Calculated properties

compound & space group & system & experiment & theory & remark & result \\
\hline
CaNi4Sb2 & P42/mnm & (100) surface, 7.5 Å film & - & MACE-MPA-0 (machine-learned potential) & - & surface energy 0.82 J/m² \\
CoAg2Al2 & R3m & (11-20) surface, 8.4 Å film & - & DFT-r2SCAN & - & density of states within about 0.2 eV of the Fermi level 0.427 states/eV per atom; spin polarisation near the Fermi level -11.30 %; largest spin moment on one atom 1.875 μB \\
Ru4NdSb12 & Im-3 & - & - & DFT-HSE06 & - & density of states within about 0.4 eV of the Fermi level 0.369 states/eV per atom; spin polarisation near the Fermi level 2.12 %; largest spin moment on one atom 3.152 μB \\
Ir5W4Ta & P4/mmm & - & - & r2SCAN-L & - & density of states within about 0.2 eV of the Fermi level 0.523 states/eV per atom \\
RuWV4(100) surface & Cmmm & 6.3 Å film & - & r2SCAN+SOC & - & work function 4.79 eV \\
cadmium metagermanate perovskite(100) surface & - & 10.6 Å film & - & DFT-HSE06 & - & mean distance to the nearest neighbour 1.908 Å; distance between the film's outermost nuclei 10.30 Å; shortest distance between two atoms 1.777 Å \\
ordered In0.5Al0.5Se(100) surface & I4/mcm & 4.1 Å film & - & DFT-PBEsol & - & ionization energy 5.33 eV \\
CdNi4Yb & F-43m & Cu dopant on a Ni site (Cu_Ni), 1 in 16 & - & DFT-PBEsol & doubtful & density of states within about 0.4 eV of the Fermi level 2.854 states/eV per atom; spin polarisation near the Fermi level -17.70 %; net spin moment of the cell 1.953 μB \\
PbSnS2 & P-1 & neutral S-on-Sn antisite, 32-atom cell, from the pure elements & - & r2SCAN+rVV10 & doubtful: the cells may differ in a second way, such as a distortion that only some of them made, so their differences needn't come from the stated change & formation energy 1.02 eV \\
SnMoTi & I4/mmm & - & - & SevenNet-0 (machine-learned potential) & - & elastic constant C44 17.12 GPa; Poisson's ratio (Hill average) 0.418; longitudinal speed of sound in a polycrystal 4.509 km/s; transverse speed of sound in a polycrystal 1.696 km/s; elastic Debye temperature 211.3 K \\
CoB & Pnma & - & volume 7.86 Å³/atom (diffraction) & DFT-PBEsol & - & volume 7.5 Å³ per atom \\
Ni2Pt3Co & Cmmm & - & - & PET-OMat-S (machine-learned potential) & - & volume 13.4 Å³ per atom \\